First-principles data

Zr2CO (space group P4/mmm)
functional: MACE-MPA-0 (machine-learned potential)
bulk modulus: 252 GPa

SbNbS₄ (space group P6̄m2)
functional: rVV10
bulk modulus: 44 GPa

LiHg (space group Pm3̄m), keeping the LiMg lattice
functional: PET-MAD-S 1.6 (machine-learned potential)
bulk modulus: 19 GPa

Sn₂GeSi (space group P2₁/m)
functional: MACE-MPA-0 (machine-learned potential)
bulk modulus: 52 GPa

Nb₂W₂SSe₇ (space group P3m1)
functional: PBE+D3(BJ)
bulk modulus: 55 GPa

ZnLi (space group Pm3̄m)
functional: PBEsol
bulk modulus: 41 GPa

AgCd (space group Pm-3m)
functional: r²SCAN
bulk modulus: 89 GPa

zirconium mononitride (space group Fm3̄m), keeping the TiN lattice
functional: PBEsol
bulk modulus: 648 GPa
experiment: unstrained ZrN (cubic rocksalt, Fm-3m): bulk modulus = 249 GPa

Sn₂GeSiO₈ (space group Cmm2)
functional: MACE-MPA-0 (machine-learned potential)
bulk modulus: 200 GPa

TiSnS₄ (space group P3m1)
functional: PBE+D3(BJ)
bulk modulus: 40 GPa

rock-salt scandium mononitride
functional: SevenNet-l3i5 (machine-learned potential)
bulk modulus: 198 GPa
experiment: bulk modulus = 221 GPa (powder, synchrotron XRD in a diamond anvil cell to 53.9 GPa)

In2GaPAs2 (space group Cm)
functional: MACE-MPA-0 (machine-learned potential)
bulk modulus: 60 GPa

Ca4P2O (space group I4/mmm)
functional: LDA
bulk modulus: 70 GPa

Pt (space group Fm-3m)
functional: TPSS
bulk modulus: 272 GPa
experiment: bulk modulus = 276 GPa (fcc)

marcasite-type ruthenium diphosphide (space group Pnnm)
functional: r²SCAN
bulk modulus: 201 GPa

LiZnP (space group F-43m)
functional: CHGNet 0.3.0 (machine-learned potential)
bulk modulus: 54 GPa

Y₆ScInN₈ (space group P2/m)
functional: PET-MAD-S 1.6 (machine-learned potential)
bulk modulus: 156 GPa

Li₂Nb₃S₆Te (space group Amm2)
functional: PET-OMAD-S (machine-learned potential)
bulk modulus: 63 GPa

CuAu-ordered Ga₂SbAs
functional: LDA
bulk modulus: 65 GPa

PtCo₂NiSi₄ (space group Pm)
functional: PET-OMat-S (machine-learned potential)
bulk modulus: 179 GPa

GaB₂N₂P (space group P3m1)
functional: MACE-MPA-0 (machine-learned potential)
bulk modulus: 183 GPa

Li6MoO6 (space group R-3)
functional: PBE
bulk modulus: 90 GPa

Al₄P₃As (space group Amm2)
functional: PET-OMat-S (machine-learned potential)
bulk modulus: 79 GPa

MnPtAs (space group F4̄3m)
functional: PET-OMat-S (machine-learned potential)
bulk modulus: 113 GPa

LiScAlNbO₆ (space group Pm)
functional: MACE-MPA-0+D3(BJ) (machine-learned potential)
bulk modulus: 100 GPa

InBP₂ (space group P3m1)
functional: PET-MAD-S 1.6 (machine-learned potential)
bulk modulus: 89 GPa

ZrSSe (space group P3m1)
functional: optB88-vdW
bulk modulus: 37 GPa

YScInN₃ (space group Imm2)
functional: PET-MAD-S 1.6+D3(BJ) (machine-learned potential)
bulk modulus: 185 GPa

silicon carbide (space group P6̄m2)
functional: PBEsol
bulk modulus: 200 GPa
experiment: SiC (β, F-43m): bulk modulus = 220 GPa

AlAs (space group Fm-3m), on the lattice of SnAs
functional: PBE
bulk modulus: 17 GPa
experiment: unstrained AlAs (zincblende, F-43m): bulk modulus = 77 GPa

Al₅P₃As₂ (space group R3m)
functional: PET-OMat-S (machine-learned potential)
bulk modulus: 75 GPa

CdZnS₂ (space group R3m)
functional: PBEsol
bulk modulus: 68 GPa